First-principles data

[rev-vdW-DF2] NbMoSe₄ [No. 187], substitutional Sb impurity at the Nb site, substitution level 1/4: length of lattice vector a = 3.423 Å, lattice parameter c = 12.93 Å, mean dopant–neighbour distance over the 6 closest atoms = 2.760 Å, relative change in volume per atom = 3.053 %
[PBEsol] face-centered cubic nickel: length of lattice vector a = 3.462 Å, ρ = 9.398 g cm⁻³, mean nearest-neighbour distance = 2.448 Å, mean bond length at the Ni site for 12-fold coordination = 2.448 Å [measured: a = 3.51 Å (fcc, 298 K), density = 8.8 g/cm³ (fcc, 298 K)]
[LDA] copper indium oxide [No. 194], substitutional N impurity at the O site, 25% N-doped: length of lattice vector a = 3.262 Å, lattice parameter c = 11.47 Å, mean dopant–nearest-neighbour distance = 1.741 Å, relative change in volume per atom = 0.574 %
[PBEsol] LaYAl₂O₆ [No. 155], substitutional Cd impurity at the Al site, substitution level 1/8: length of lattice vector a = 5.369 Å, lattice parameter c = 13.12 Å, mean dopant–neighbour distance over the 6 closest atoms = 2.152 Å, relative change in volume per atom = 4.362 %
[r2SCAN] B4 magnesium monoxide, substitutional N impurity at the O site, 6.25% N-doped: length of lattice vector a = 3.323 Å, lattice parameter c = 4.954 Å, mean dopant–neighbour distance over the 4 closest atoms = 2.053 Å, relative change in volume per atom = 0.498 %
[r2SCAN] SnGeSiN4 [P21/m], B substituting for Ge, 16.7% B: length of lattice vector a = 8.024 Å, cell length b = 3.088 Å, lattice parameter c = 8.136 Å, mean dopant–neighbour distance over the 4 closest atoms = 1.615 Å, relative change in volume per atom = -2.510 %
[PBE] Al2PAs [R3m]: length of lattice vector a = 3.973 Å, lattice parameter c = 38.91 Å
[PBE+D3(BJ)] ordered Sb₂Se₁.₅Te₁.₅ [No. 12]: length of lattice vector a = 19.47 Å, cell length b = 4.151 Å, lattice parameter c = 7.189 Å, ρ = 6.371 g cm⁻³, mean nearest-neighbour distance = 2.892 Å, β (conventional cell) = 96.79 °
[PBEsol] InGaAlSb₃ [No. 8]: length of lattice vector a = 14.67 Å, cell length b = 4.424 Å, lattice parameter c = 6.262 Å
[PBEsol] δ-titanium(II) hydride [No. 225]: length of lattice vector a = 4.376 Å [measured: a = 4.447 Å (fcc, made under electron beam, 0.4 Mrad/s, X-ray diffraction)]
[PBE+D3(BJ)] HfZrSe4 [P-3m1]: length of lattice vector a = 3.725 Å, lattice parameter c = 24.24 Å
[PBE] copper zinc tin sulphide [No. 121], substitutional Ga impurity at the Zn site, substitution level 1/4: length of lattice vector a = 5.505 Å, lattice parameter c = 10.89 Å, relative change in volume per atom = 0.865 %
[PBE] Zr₂AlAsTe₂ [No. 115], substitutional Ga impurity at the Al site, substitution level 1/4: length of lattice vector a = 3.797 Å, lattice parameter c = 9.423 Å, mean dopant–neighbour distance over the 8 closest atoms = 2.799 Å, relative change in volume per atom = -0.135 %
[PBE+D3(BJ)] HfSnSSe₃ [No. 156]: length of lattice vector a = 3.738 Å, lattice parameter c = 11.98 Å
[PBEsol] ordered Mg₀.₅Zn₀.₅O [No. 38], substitutional Al impurity at the Zn site (site 3 of 3), substitution level 1/6: length of lattice vector a = 4.278 Å, cell length b = 4.270 Å, lattice parameter c = 12.69 Å, mean dopant–neighbour distance over the 6 closest atoms = 1.968 Å, relative change in volume per atom = 1.089 %
[r2SCAN+rVV10] SnBiSbTe₄ [No. 12], substitutional Ag impurity at the Sn site, substitution level 1/6: length of lattice vector a = 7.557 Å, cell length b = 4.360 Å, lattice parameter c = 27.83 Å, mean dopant–neighbour distance over the 6 closest atoms = 3.033 Å, relative change in volume per atom = -2.041 %
[PBE] ordered NbAs₀.₇₅P₀.₂₅ [No. 5]: length of lattice vector a = 10.90 Å, cell length b = 11.68 Å, lattice parameter c = 9.734 Å
[PBE] ordered Si₀.₅Ge₀.₅ [No. 11], biaxially strained by -1.2% in the (001) plane ({110} in cubic notation): length of lattice vector a = 5.532 Å, cell length b = 3.925 Å, lattice parameter c = 7.990 Å
[r2SCAN] RbSn₂AsBr₂ [No. 187], substitutional Cl impurity at the Br site, substitution level 1/8: length of lattice vector a = 4.226 Å, lattice parameter c = 12.44 Å, mean dopant–neighbour distance over the 6 closest atoms = 3.273 Å, relative change in volume per atom = -1.054 %
[rVV10] PdTaNbSe₆ [No. 8], substitutional As impurity at the Se site (site 1 of 6), substitution level 1/30: length of lattice vector a = 12.63 Å, cell length b = 3.420 Å, lattice parameter c = 10.68 Å, mean dopant–neighbour distance over the 3 closest atoms = 2.680 Å, relative change in volume per atom = -0.041 %
[r2SCAN] PtSeTe [No. 156]: length of lattice vector a = 3.905 Å, lattice parameter c = 5.401 Å
[PBEsol] Sn2Cu5Te7 [C2], In substituting for Cu (site 2 of 3), 20% In: length of lattice vector a = 13.77 Å, cell length b = 6.172 Å, lattice parameter c = 9.794 Å, mean dopant–neighbour distance over the 4 closest atoms = 2.830 Å, relative change in volume per atom = 7.827 %
[r2SCAN] FeB-type lanthanum monosilicide [No. 62]: length of lattice vector a = 8.498 Å, cell length b = 4.012 Å, lattice parameter c = 6.071 Å [measured: a = 8.392, b = 3.999, c = 6.062 Å (X-ray diffraction, on the paper's own axes)]
[PBEsol] MnCo₃ [No. 166]: length of lattice vector a = 7.882 Å, lattice parameter c = 2.427 Å, ρ = 8.840 g cm⁻³, mean nearest-neighbour distance = 2.415 Å, mean bond length at the Co site for 8-fold coordination = 2.418 Å